DFT results

PBE0 run on half-Heusler TiNiSb finished: unit cell dimension a = 5.935 Å; vs observed: a = 5.878 Å (diffraction)
optB88-vdW run on zhangpeishanite (barium chloride fluoride) finished: unit cell dimension a = 4.383 Å, cell parameter along the c axis = 7.250 Å; vs observed: a = 4.38, c = 7.23 Å (E01 type, X-ray diffraction)
SCAN run on hexagonal WC (P-6m2) finished: unit cell dimension a = 2.898 Å, cell parameter along the c axis = 2.826 Å; vs observed: a = 2.9, c = 2.83 Å (hexagonal)
DFT-r2SCAN run on delta-NbNi3 finished: unit cell dimension a = 4.216 Å, cell parameter along the b axis = 5.062 Å, cell parameter along the c axis = 4.512 Å; vs observed: a = 4.26, b = 5.116, c = 4.565 Å (diffraction, on the paper's own axes)
LAK run on rock-salt vanadium mononitride finished: unit cell dimension a = 4.200 Å; vs observed: a = 4.118 Å (fcc)
B3LYP run on sodium sulphite (#147) finished: unit cell dimension a = 5.498 Å, cell parameter along the c axis = 6.202 Å; vs observed: a = 5.451, c = 6.152 Å (hexagonal)
vdW-DF-cx run on skutterudite iridium triantimonide finished: unit cell dimension a = 9.302 Å; vs observed: a = 9.253 Å
r²SCAN+rVV10 run on Pd2Ga (#62) finished: unit cell dimension a = 5.498 Å, cell parameter along the b axis = 4.046 Å, cell parameter along the c axis = 7.769 Å; vs observed: a = 5.493, b = 4.064, c = 7.814 Å (diffraction, on the paper's own axes)
HSE06+D3 run on Cu3CdTi4O12 (Im-3) finished: unit cell dimension a = 7.318 Å; vs observed: a = 7.39 Å (diffraction)
HSEsol run on hexagonal Mn3Ge (P63/mmc) finished: unit cell dimension a = 5.656 Å, cell parameter along the c axis = 4.468 Å; vs observed: a = 5.347 Å (D0_19, composition Mn3.4Ge)
DFT-r2SCAN run on beryllium sulphate (#82) finished: unit cell dimension a = 4.502 Å; vs observed: a = 4.49, c = 6.9 Å (diffraction)
DFT-HSE06 run on K2NiF4-type Ba2ZrS4 finished: unit cell dimension a = 4.972 Å, cell parameter along the c axis = 15.750 Å; vs observed: a = 4.854, c = 15.911 Å (single crystal, 100 K, single-crystal X-ray diffraction)